Computed values

Within PBE+D3(BJ), Sn4S7Se (Cm, monoclinic) (remark: doubtful) is found to have a hole effective mass (harmonic mean over directions) of 0.589 m0.
The point defect V_{Ti}^0 (site 1 of 2) in HfTi3Si8 (C222, orthorhombic) (supercell size: 24 atoms, reference: pure elements) was studied in PET-MAD-S 1.6 (machine-learned potential), where its defect formation enthalpy ΔHf equals 4.0 eV.
The (110) surface of ScGaAl2P4 (P4/mmm) (12.9 Å film) was studied in r2SCAN, where its surface energy γ equals 0.6 J m⁻².
The point defect As_{Ga}^0 in ZB GaAs (54-atom simulation cell) was studied in PBEsol+D3(BJ) (remark: doubtful), where its total magnetic moment per cell equals 0.072 μB.
In experiments on bulk GaP (F-43m), the smallest direct gap is 2.77 eV (E0 transition). Within PW91, the (110) surface of zinc-blende GaP (F-43m) (9.6 Å film) is found to have a computed minimum direct band gap of 1.651 eV.
Within MACE-MPA-0 (machine-learned potential), the (110) surface of SnS2 (I-42d) (8.1 Å film) is found to have a surface energy γ of 0.4 J m⁻².
Within revPBE, the (100) facet of Pb4Se3Te (C2/m, monoclinic) (slab thickness = 21.4 Å) is found to have a VBM depth below vacuum of 4.9 eV.
A neutral Si vacancy (next to 2 Ge and 2 Si) in SiGe (Pmc21) (24-atom cell) was studied in MS2 (remark: doubtful), where its total magnetic moment per cell equals 0.219 μB and its maximum local spin moment equals 0.010 μB.
A two-dimensional (2D) nanosheet of ZrSSe (P3m1, trigonal) (2-layer) was studied in HSE06@PBE (remark: doubtful), where its VBM depth below vacuum equals 6.2 eV.
Within PBEsol, Tl2TiF6 (P-3m1, trigonal) is found to have an average electronic part of the relative permittivity of 3.328.
The (100) surface of GeSnO4 (Cmmm) (6.5 Å film) was studied in rigid-ion Morse (force field), where its surface energy γ equals 2.0 J m⁻².
The (100) surface of TiSiO4 (Pmn21) (7.1 Å film) was studied in PBE, where its CBM depth below vacuum equals 4.4 eV.
The (0001) facet of Ba3GaN3 (P63/m, hexagonal) (slab thickness = 11.4 Å) was studied in PET-MAD-S 1.6 (machine-learned potential), where its surface energy γ equals 0.5 J m⁻².
AlIn3P2AsSb (Pm, monoclinic) was studied in PET-OMat-S+D3(BJ) (machine-learned potential), where its longitudinal wave velocity of the polycrystalline aggregate equals 4.339 km s⁻¹, its polycrystalline transverse sound velocity equals 2.307 km s⁻¹ and its ΘD (elastic) equals 255.9 K.
Within vdW-DF-cx, the point defect Sb_{Zr} in Ruddlesden-Popper Ba2ZrO4 (1 in every 5 substituted) (remark: doubtful: it includes the strain energy of another functional's geometry) is found to have a substitution energy E_sub of 7.7 eV.
The point defect Ge_{Sb} (next to 2 Ga and 2 In) in InGaAlSb3 (Imm2, orthorhombic) (6.67% Ge doping) was studied in PBEsol, where its lattice parameter a equals 4.394 Å, its length of lattice vector b equals 4.407 Å, its c equals 18.75 Å, its doped-site bond distance d_avg, averaged over the 4 nearest neighbours equals 2.534 Å and its ΔV_atom/V_atom equals -1.652 %.
When SiO2 (P3221) is measured, the volume is 12.55 Å³/atom (diffraction). Within PBE+D3(BJ), quartz (SiO2) (P3221, trigonal) is found to have an average volume per atom of 12 Å³ per atom.
Within RPBE+D3, Ge substituting for Al in In2AlGaSSe3 (P3m1) (1 in 4) (remark: doubtful: the moment doesn't fit the electron count, so bands are partly filled on this k-mesh) is found to have a total magnetic moment per cell of 0.556 μB and a maximum local spin moment of 0.110 μB.
Within LDA, the (010) surface of YScN2 (C2/m) (8.3 Å film) (remark: doubtful: it includes the strain energy of another functional's geometry) is found to have a surface energy γ of 2.8 J m⁻².
Within r²SCAN+SOC, TaTi3Si3Ge (Pmm2, orthorhombic) is found to have a mean density of states in a window of roughly ±0.4 eV centred on EF of 0.525 states/eV per atom.
Experimentally, AlN (P63mc) has a volume of 10.43 Å³/atom (diffraction). Within r2SCAN, AlN (Fm-3m) is found to have an average volume per atom of 8 Å³ per atom.
Within SevenNet-l3i5 (machine-learned potential), GaAl4As5 (R3m, rhombohedral) is found to have a B0 of 63 GPa.
A thin film exposing the (001) face of ZnF2 (≈8 Å thick, Zn → Hg substitution at the outermost Zn sites) was studied in LDA, where its computed Eg equals 2.1 eV.
Fe6Ni2AsP3 (Pm, monoclinic) was studied in MACE-MPA-0 (machine-learned potential), where its average volume per atom equals 11 Å³ per atom.